{"compound": "NaTlO₂", "space_group": "R3̄m", "method": "LDA", "volume [Å³ per atom]": 12.9}
{"compound": "zinc-blende cadmium telluride", "method": "LAK", "volume [Å³ per atom]": 37.6, "experiment": "volume 34.01 Å³/atom (diffraction)"}
{"compound": "CaCN2", "space_group": "R-3m", "method": "r2SCAN", "volume [Å³ per atom]": 14.6, "experiment": "volume 14.54 Å³/atom (diffraction)"}
{"compound": "β-BaCu₂S₂", "system": "+3% (001) biaxial strain", "method": "PET-MAD-S 1.6 (machine-learned potential)", "volume [Å³ per atom]": 19.6, "experiment": "unstrained BaCu2S2 (Pnma): volume 19.51 Å³/atom (diffraction)"}
{"compound": "GaInN2", "space_group": "R-3m", "method": "revPBE", "volume [Å³ per atom]": 11.5}
{"compound": "TiCu₂Al", "space_group": "Fm3̄m", "system": "4 GPa", "method": "PBEsol", "volume [Å³ per atom]": 12.9, "experiment": "TiCu2Al (Fm-3m) at ambient pressure: volume 13.66 Å³/atom (diffraction)"}
{"compound": "CsCl-type MgAu", "system": "[001] axis strained uniaxially by -2.4%", "method": "vdW-DF-cx", "volume [Å³ per atom]": 17.4, "experiment": "unstrained MgAu (Pm-3m): volume 17.31 Å³/atom (diffraction)"}
{"compound": "zinc-blende GaP", "space_group": "F-43m", "method": "rSCAN", "volume [Å³ per atom]": 20.5, "experiment": "volume 20.24 Å³/atom (diffraction)"}
{"compound": "B2 ZrRu", "space_group": "Pm-3m", "system": "at 8 GPa", "method": "PBE", "volume [Å³ per atom]": 16.8, "experiment": "ZrRu (Pm-3m) at ambient pressure: volume 17.21 Å³/atom (diffraction)"}
{"compound": "AgAlSi", "space_group": "P4/nmm", "method": "PET-OMAD-S (machine-learned potential)", "volume [Å³ per atom]": 16.8}
{"compound": "Ca3SiN", "space_group": "Pm-3m", "method": "PBEsol", "volume [Å³ per atom]": 21.3}
{"compound": "AlCu", "space_group": "R-3m", "method": "WC", "volume [Å³ per atom]": 13.4, "experiment": "AlCu (C2/m): volume 14.03 Å³/atom (diffraction)"}